First-principles data

crystal & space group & system & method & theoretical energy band gap [eV] & measured \\
\hline
Na3GaO3 & C2/m & - & HSE06@PBE & 4.05 & - \\
aluminum antimonide (AlSb) & - & under uniaxial strain of +0.8% in the [110] direction & r2SCAN+rVV10 & 1.37 & unstrained AlSb (F-43m): band gap = 1.63 eV (300 K) \\
CdZn2O3 & I-4m2 & - & LAK & 0.71 & - \\
fcc titanium & - & under 2 GPa pressure & DFT (r2SCAN) & 0.00 & Ti (P63/mmc) at ambient pressure: band gap = 0 eV (a metal, no gap) \\
ordered Hf₀.₅Zr₀.₂₅Ti₀.₂₅O₂ & No. 82 & - & hybrid DFT (HSE06) & 5.17 & - \\
ReWO₆ & No. 123 & Pmm2 starting configuration & DFT (r2SCAN) & 0.00 & - \\
SnBi₂CaO₆ & No. 148 & (0001)-plane biaxial strain: +1.5% & PBE+D3(BJ) & 2.49 & - \\
MoTaS₂Se₂ & No. 156 & under 6 GPa pressure & SCAN & 0.00 & - \\